Calculated properties

MgHg4Te5 (space group R3m), on the lattice of CdHg4Te5 by r2SCAN → avg. NN distance r_NN 2.841 Å, average of the 4 shortest interatomic distances from the Mg site 2.817 Å
RbLi2Bi (space group Fm-3m) by LDA → E_f -0.45 eV/atom
HgZrF6 (space group R-3) by PET-MAD-S 1.6 (machine-learned potential) (remark: doubtful: it relaxed to a cell whose proportions differ from the given one's by over 8%) → bulk elastic modulus 10 GPa
Zr5Sn (space group Cmmm) by PET-OMat-S (machine-learned potential) (remark: without LO-TO splitting) → ω_max(Γ) 180 cm^-1
ZrGa2-type TiAl2, +6.75% shear strain between [100] and [001] by HSE06 → N(E) within ~0.2 eV of E_F 0.287 states/eV per atom, elastic strain energy 22.77 meV per atom, shear stress 6.974 GPa
RbSnH (space group P21/m, #11) by HISS+SOC → volume per atom 30.7 Å^3/atom
Mg4Cd3O7 (space group I4/mmm, #139) by AM05 → directionally averaged hole effective mass (harmonic mean) 0.714 m_e
InB3SbAs3 (space group Pm, #6) by HSE06 (remark: doubtful) → calculated direct band gap 0.645 eV
Pb2O3 (space group P21/c, #14), at 8 GPa by SevenNet-0 (machine-learned potential) → volume per atom 14.7 Å^3/atom [measured: Pb2O3 (P21/c) at ambient pressure: volume 15.28 Å³/atom (diffraction)]
NaRbK2OI2 (space group I4mm, #107) by N12 → calculated direct band gap 1.340 eV
Li2Sc2STe3 (space group C2) by optB88-vdW (remark: doubtful: it includes the strain energy of another functional's geometry) → E_f -1.24 eV/atom
AlPt2In (space group Cmcm) by PBEsol → volume per atom 17.2 Å^3/atom